Calculated properties

## CClN [Pmmn], under 6 GPa
HSE06+D3 results
remark: without LO-TO splitting
highest optical phonon frequency at Γ: 2374 cm-1
observed: CClN (Pmmn) at ambient pressure: highest zone-centre phonon = 2210 cm⁻¹ (polycrystal, 78 K, Raman)

## sanmartinite (ZnWO4), -1% strain applied along the [010] axis
r2SCAN results
remark: without LO-TO splitting
highest optical phonon frequency at Γ: 903 cm-1
observed: unstrained ZnWO4 (wolframite, P2/c): highest zone-centre phonon = 906.9 cm⁻¹ (highest Raman-active mode (Ag); infrared modes not listed, Raman spectroscopy)